NaPS3 [P21/m, no. 11], S-site O (OS) (site 3 of 5), substituted fraction x = 1/24 by HSE06 → calculated max. energy gap near EF 3.209 eV, calculated ε(lowest unoccupied) − ε(highest occupied) 3.209 eV
KH2N [P21212, no. 18] by AM05 → calculated max. energy gap near EF 2.386 eV, calculated ε(lowest unoccupied) − ε(highest occupied) 2.386 eV
Mo2Se3Te, sheet by vdW-DF2 → calculated max. energy gap near EF 1.394 eV, calculated ε(lowest unoccupied) − ε(highest occupied) 1.394 eV
sellaite (MgF2), Mg-site Bi (BiMg), substituted fraction x = 1/8 by revPBE0 → calculated max. energy gap near EF 4.577 eV, calculated ε(lowest unoccupied) − ε(highest occupied) 2.748 eV, net spin magnetisation per cell 1 Bohr magnetons; vs experimental value: undoped MgF2 (P42/mnm): band gap = 12.2 eV
LiO [C2/m, no. 12], Li-site Na (NaLi), substituted fraction x = 1/24 by HSE06 → calculated max. energy gap near EF 5.044 eV, calculated ε(lowest unoccupied) − ε(highest occupied) 5.044 eV; vs experimental value: undoped LiO (P63/mmc): optical gap = 3.0 eV (powder, 295 K, UV/Vis diffuse reflectance)
Mo2SSe3 [Pmm2], neutral Se vacancy (site 3 of 3), 48-atom cell by evGW@r²SCAN → calculated max. energy gap near EF 1.143 eV, calculated ε(lowest unoccupied) − ε(highest occupied) 1.143 eV
Ba3PAs [Cmmm, no. 65], As-site Sn (SnAs) (4-fold site), substituted fraction x = 1/6 by HSE06 → calculated max. energy gap near EF 0.502 eV, calculated ε(lowest unoccupied) − ε(highest occupied) 0.502 eV, net spin magnetisation per cell 1 Bohr magnetons, maximum local spin moment 0.456 Bohr magnetons
orthorhombic ZnSiN2 [Pna21], Fe substituting for Si, 12.5% Fe by HSE06 → calculated max. energy gap near EF 1.970 eV, calculated ε(lowest unoccupied) − ε(highest occupied) 0.908 eV, net spin magnetisation per cell 4 Bohr magnetons, maximum local spin moment 3.511 Bohr magnetons
SrLaFeSnO6 [Pc, no. 7] by HSE06 (remark: not the ground state) → calculated max. energy gap near EF 3.265 eV, calculated ε(lowest unoccupied) − ε(highest occupied) 3.265 eV, maximum local spin moment 4.178 Bohr magnetons
SC16 GaAs [Pa-3, no. 205], As-site Bi (BiAs), substituted fraction x = 1/16 by r²SCAN50 (remark: doubtful) → calculated max. energy gap near EF 1.419 eV, calculated ε(lowest unoccupied) − ε(highest occupied) 1.419 eV; vs experimental value: undoped GaAs (sphalerite, F-43m): band gap = 1.42 eV (298 K)
InAl3As2Sb2 [P-4m2, no. 115] by HSE06 → calculated max. energy gap near EF 1.583 eV, calculated ε(lowest unoccupied) − ε(highest occupied) 1.583 eV
BaCu2GeS4 [P3121, no. 152], neutral H interstitial defect (H_i), periodic cell with 24 atoms by DD-RSH-CAM → calculated max. energy gap near EF 1.498 eV, net spin magnetisation per cell 1 Bohr magnetons, maximum local spin moment 0.276 Bohr magnetons; vs experimental value: undoped BaCu2GeS4 (P3121): band gap = 2.47 eV (powder)
Ga7AlTeSe7 [P3m1, no. 156] by optB86b-vdW → calculated max. energy gap near EF 0.626 eV, calculated ε(lowest unoccupied) − ε(highest occupied) 0.626 eV
BaSr2Sc2O6 [I4/mmm], Mg substituting for Sr, 1 in 6 by r²SCAN → calculated max. energy gap near EF 2.406 eV, calculated ε(lowest unoccupied) − ε(highest occupied) 2.406 eV
BaNiO3 [P63mc, no. 186], Ni-site Al (AlNi), substituted fraction x = 1/6 by HISS → calculated max. energy gap near EF 2.549 eV, calculated ε(lowest unoccupied) − ε(highest occupied) 1.166 eV, net spin magnetisation per cell 1 Bohr magnetons, maximum local spin moment 0.324 Bohr magnetons
I [P2/c, no. 13], neutral monovacancy (VI) (site 2 of 2), periodic cell with 32 atoms by HISS (remark: doubtful) → calculated max. energy gap near EF 0.671 eV; vs experimental value: undoped I (Cmce): band gap = 1.3 eV
Zr2TiSiO8 [Cmm2, no. 35] by HSE06 → calculated max. energy gap near EF 3.865 eV, calculated ε(lowest unoccupied) − ε(highest occupied) 3.865 eV
Ca2TeF2 [I4/mmm, no. 139], Ca-site La (LaCa), substituted fraction x = 1/10 by HSE06 → calculated max. energy gap near EF 1.749 eV, calculated ε(lowest unoccupied) − ε(highest occupied) 0.834 eV, net spin magnetisation per cell 1 Bohr magnetons, maximum local spin moment 0.213 Bohr magnetons
chalcopyrite AgAlSe2 [I-42d, no. 122], Se-site Te (TeSe), substituted fraction x = 1/16 by HSE06 → calculated max. energy gap near EF 2.234 eV, calculated ε(lowest unoccupied) − ε(highest occupied) 2.234 eV; vs experimental value: undoped AgAlSe2 (chalcopyrite, I-42d): band gap = 2.55 eV
HfZr3S4Se4 [P1], neutral Se vacancy (site 4 of 4), 24-atom cell by r²SCAN (remark: doubtful: the moment doesn't fit the electron count, so bands are partly filled on this k-mesh) → calculated max. energy gap near EF 0.237 eV, calculated ε(lowest unoccupied) − ε(highest occupied) 0.000 eV
CuAuF5 [C2/c, no. 15], neutral vacant Cu site (VCu), periodic cell with 28 atoms by GW (G₀W₀@r²SCAN) (remark: doubtful) → calculated max. energy gap near EF 1.440 eV
NbOI3 [C2], Zr substituting for Nb, 1 in 6 by r²SCAN+rVV10 → calculated max. energy gap near EF 0.893 eV, calculated ε(lowest unoccupied) − ε(highest occupied) 0.000 eV
K3CuC4N4 [R3c, no. 161], C-site As (AsC) (2-fold site), substituted fraction x = 1/8 by r²SCAN50 (remark: doubtful: the run may have ended in a false, metastable or unconverged electronic or spin state) → calculated max. energy gap near EF 4.055 eV, calculated ε(lowest unoccupied) − ε(highest occupied) 0.000 eV
CuSiO3 [Pmma, no. 51], Cu-site Te (TeCu), substituted fraction x = 1/8 by HSE06 (remark: not the ground state; doubtful) → calculated max. energy gap near EF 0.878 eV; vs experimental value: undoped CuSiO3 (dehydrated dioptase, R-3): band gap = 3.52 eV (powder, 300 K, UV-VIS reflectance)
Cd6ZnS2Se5 [R3m, no. 160], neutral vacant Cd site (VCd) (site 1 of 6), periodic cell with 42 atoms by PBE0 (remark: doubtful: the run may have ended in a false, metastable or unconverged electronic or spin state) → calculated max. energy gap near EF 1.099 eV, net spin magnetisation per cell 0.000 Bohr magnetons, maximum local spin moment 0.074 Bohr magnetons
H6PNO4 [I-42d], Si substituting for P, 1 in 4 by DD-RSH-CAM (remark: doubtful: the run may have ended in a false, metastable or unconverged electronic or spin state) → calculated max. energy gap near EF 6.869 eV, calculated ε(lowest unoccupied) − ε(highest occupied) 0.000 eV; vs experimental value: undoped H6PNO4 (I-42d): optical gap = 6.8 eV (approximate one-photon absorption edge)
Cd5S3Te2 [Cm, no. 8], neutral antisite S on the Cd sublattice (SCd) (site 4 of 5), periodic cell with 30 atoms by r²SCAN → calculated max. energy gap near EF 1.104 eV, calculated ε(lowest unoccupied) − ε(highest occupied) 1.104 eV; vs experimental value: CdS0.6Te0.4 (alloy): optical gap = 1.54 eV (film, direct allowed transition, Tauc plot)
TiSn4Se10, neutral vacant Se site (VSe) (site 1 of 5) in a sheet, periodic cell with 30 atoms by HISS → calculated max. energy gap near EF 1.037 eV, calculated ε(lowest unoccupied) − ε(highest occupied) 1.037 eV
BeCd2O3 [Cmc21, no. 36], Cd-site Zn (ZnCd), substituted fraction x = 1/16 by DD-RSH-CAM → calculated max. energy gap near EF 3.368 eV, calculated ε(lowest unoccupied) − ε(highest occupied) 3.368 eV
Ga8P5Sb3 [Pm, no. 6], neutral antisite P on the Ga sublattice (PGa) (site 7 of 8), periodic cell with 32 atoms by HSE03+SOC → calculated max. energy gap near EF 0.650 eV, calculated ε(lowest unoccupied) − ε(highest occupied) 0.650 eV
Ga2AlPAs2 [P3m1, no. 156], neutral vacant Ga site (VGa) (site 1 of 4), periodic cell with 48 atoms by PBEsol → calculated max. energy gap near EF 0.684 eV, calculated ε(lowest unoccupied) − ε(highest occupied) 0.000 eV
Li3YAs2 [C2/m, no. 12], As-site Ge (GeAs), substituted fraction x = 1/8 by HSE06 → calculated max. energy gap near EF 0.316 eV, calculated ε(lowest unoccupied) − ε(highest occupied) 0.000 eV